Simulation summary

dipotassium sulfide (space group Pnma), lattice parameters set to Rb₂S values
functional: mBJ
mean electron mass: 0.48 m_e

Co₄B₃ (space group C2/c), (100) in-plane biaxial strain of +1.5%
functional: DFT (PBE)
lattice constant a: 6.227 Å
lattice constant b: 4.978 Å
lattice constant c: 7.770 Å
density: 7.525 g/cm³
mean distance to the nearest neighbour: 1.978 Å
shortest distance from B to its first shell of neighbours: 1.878 Å

Zr₅FeSb₃ (space group P6₃/mcm)
functional: DFT (PBE)
calculated gap between filled and empty bands at the mesh's k-points, which can be wider than the band gap (0 if under 0.1 eV): 0.00 eV

Sr₂ZrRuO₆ (space group P4/mbm), -1% [110] uniaxial strain
functional: DFT (LDA)
density of states within about 0.4 eV of the Fermi level: 0.356 states/eV per atom
energy relative to the unstrained cell: 0.972 meV/atom
uniaxial stress, positive in tension: -2.377 GPa

Cd₂Mn₂SeTe₃ (space group Cm), (001) in-plane biaxial strain of +1.5%
functional: DFT (LDA)
net moment: 1.2 μB/atom

wurtzite cadmium(II) oxide, (0001) in-plane biaxial strain of +2%
functional: WC
lowest optical phonon at the zone centre (negative if imaginary): 63.76 cm⁻¹

Sn₄SiGe₅ (space group Imm2), -1.5% [010] uniaxial strain
functional: MACE-MPA-0 (machine-learned potential)
volume: 27 Å³/atom

HfVRe (space group Imma)
functional: DFT (PBEsol)
lattice constant a: 5.152 Å
lattice constant b: 5.183 Å
lattice constant c: 7.284 Å
density: 14.20 g/cm³
mean distance to the nearest neighbour: 2.725 Å
shortest distance from V to its first shell of neighbours: 2.576 Å

TaRuCo₂ (space group P4/mmm)
functional: MACE-MPA-0 (machine-learned potential)
volume: 13 Å³/atom

rock-salt lanthanum monoarsenide
functional: DFT (PBEsol)
shear modulus (Hill average): 42.31 GPa
Young's modulus (Hill average): 106.0 GPa
elastic constant C11: 169.8 GPa
elastic constant C12: 22.32 GPa
elastic constant C44: 28.66 GPa
Poisson's ratio (Hill average): 0.253

NaAsNBr (space group R3m)
functional: PET-MAD-S 1.6 (machine-learned potential)
volume: 17 Å³/atom

La₂ScAlO₆ (space group I4/m), (001) in-plane biaxial strain of +2%
functional: DFT (PBEsol)
remark: doubtful
hole mass (harmonic mean over directions): 1.003 m_e

AsSbSe2Te, sheet
functional: MACE-MPA-0+D3(BJ) (machine-learned potential)
mean in-plane Young's modulus of the sheet: 37.80 N/m

tantalum(V) oxide (space group Pmmn), (100) in-plane biaxial strain of +1%
functional: DFT (PBE)
energy relative to the unstrained cell: 2.665 meV/atom
mean in-plane stress, positive in tension: 3.169 GPa

Pb₂SnTiO₆ (space group R3m)
functional: LAK
energy of formation: -2.2 eV/atom

Ga₃InN₄ (space group I4/mmm), lattice parameters set to Sc₃InN₄ values
functional: DFT (PBEsol)
remark: doubtful
density of states within about 0.2 eV of the Fermi level: 0.079 states/eV per atom

β′-ZnAg (space group Pm3̄m)
functional: SevenNet-0 (machine-learned potential)
elastic constant C11: 83.59 GPa
elastic constant C12: 90.00 GPa
elastic constant C44: 18.91 GPa
experiment: C11 = 101.9 GPa (ultrasonic pulse-echo data of Matsuo 1980), C44 = 54.8 GPa (ultrasonic pulse-echo data of Matsuo 1980)

LiRuIn2 (space group Fm-3m), +4.5% biaxial strain in the (110) plane, other dimensions held
functional: DFT (PBE)
remark: doubtful: the differences between the cells may be largely numerical noise or rounding; without LO-TO splitting
top optical phonon: 307 cm-1

HfZrNbN₃ (space group P2₁/m)
functional: DFT (PBE)
lattice constant a: 5.584 Å
lattice constant b: 3.181 Å
lattice constant c: 7.798 Å
density: 9.700 g/cm³
mean distance to the nearest neighbour: 2.219 Å
β of the conventional cell: 90.28 °

SrAl₄ (space group I4/mmm), (100) in-plane biaxial strain of -0.8%
functional: DFT (PBEsol)
remark: without LO-TO splitting
top optical phonon: 380 cm-1

MnCoPdNi (space group Pmm2), (001) in-plane biaxial strain of +1.5%
functional: MACE-MPA-0 (machine-learned potential)
volume: 13 Å³/atom

stishovite (SiO2) (space group P42/mnm)
functional: DFT (PBEsol)
remark: doubtful: it includes the strain energy of another functional's geometry
energy of formation: -2.7 eV/atom
experiment: formation enthalpy = -874.4 kJ/mol (stishovite, 298 K)

SnCSi₆ (space group P4̄2m)
functional: DFT (r2SCAN)
volume: 19 Å³/atom

VSSe (space group P6̄m2), lattice parameters set to NbSSe values
functional: PBE+D3(BJ)
mean distance to the nearest neighbour: 2.454 Å
mean distance from the V site to its 6 nearest neighbours: 2.454 Å

Co₃Ni (space group P6₃/mmc)
functional: PET-OMat-S (machine-learned potential)
energy relative to the P2/m structure: -10.89 meV/atom

YSc₂InN₄ (space group I4/mmm)
functional: DFT (r2SCAN)
remark: without LO-TO splitting
top optical phonon: 541 cm-1

CaMgCl4 (space group C2/m), -1% uniaxial strain along [010]
functional: r2SCAN+D4
remark: doubtful: it includes the strain energy of another functional's geometry
energy relative to the unstrained cell: 0.519 meV/atom

hafnium germanate (space group Cmmm), (001) in-plane biaxial strain of -3%
functional: DFT (LDA)
remark: without LO-TO splitting
top optical phonon: 883 cm-1

LiMgFeF₆ (space group P3̄1c)
functional: DFT (r2SCAN)
largest spin moment on one atom: 4.300 μB

Nb₃Ru₂Al₃ (space group Pmm2)
functional: PET-OMat-S (machine-learned potential)
bulk modulus: 172 GPa

GaAlBN₃ (space group P3m1), at 3 gigapascals
functional: GLLB-SC
mean electron mass: 0.36 m_e

Sc₅AlN₆ (space group P4/mmm)
functional: PET-OMat-S+D3(BJ) (machine-learned potential)
remark: without LO-TO splitting
top optical phonon: 777 cm-1